Computed values

Compound & Symmetry & System & Theory & Remark & Result & experiment \\
\hline
NbN on nitride planes Al·Al·Al·Al·Ga·Al·Ga·Al·Ga·Al on GaN at +0% strain, In in channel plane 2 & - & - & PBEsol & planes in order from the GaN & 2DEG sheet density 11.7 10¹²/cm²; ⟨ΦB⟩ 1.35 eV; buckling of the flattest nitride plane 0.56 Å; depth of the two-dimensional electron gas 3.69 Å; energy splitting between quantized subbands 0.810 eV & - \\
WS2 (dopant: Nb, doping density: 10^17/cm³, growth: 900 °C at anion share 0.75) & - & - & VASP (PBEsol) & - & common logarithm of the number of holes per cubic centimeter 16.80; log₁₀(solubility/cm⁻³) 20.78; chemical potential excess over saturation -1.50 eV & - \\
Ge3IrTh & I4mm & - & r2SCAN & - & enthalpy of formation -0.65 eV atom⁻¹ & - \\
CuKS4Sc2 & P21/m & - & r2SCAN & - & magnetic moment 0.00 Bohr magnetons per atom & - \\
ATS-type BPO4 at 400 K and 8 bar & - & 10% CF4 in N2, emptied to 0.02 bar & VASP (rev-vdW-DF2) & - & delta loading 0.403 mmol/g & - \\
DyIrSn & P-62m & - & r2SCAN & - & enthalpy of formation -0.93 eV atom⁻¹ & - \\
H2O2Sr & Pnma & - & r2SCAN+rVV10 & - & magnetic moment 0.00 Bohr magnetons per atom & - \\
Pt2Br3Cl & P21 & - & r2SCAN & - & magnetic moment 0.00 Bohr magnetons per atom & - \\
H3KSi & R3m & - & r2SCAN & - & volume 18.4 Å³ per atom & H3KSi (Pnma): volume = 16.26 Å³/atom (diffraction) \\
Si: the Si(001) surface with 1 F added and 3 Si removed, structure fa6202 & - & - & our DFT code (PBEsol) & - & energy relative to the starting structure -0.08 eV & - \\
BaZnCl4 & Pnna & - & r2SCAN & - & ρ 3.31 g/cm³; energy relative to the most stable decomposition products -11 meV per atom; cohesive energy 3.63 eV atom⁻¹ & - \\
half-Heusler NiSbY & - & (100) surface, different surface termination, without spin polarization & r2SCAN & may be polar & surface energy per unit area 1.31 J m-2 & - \\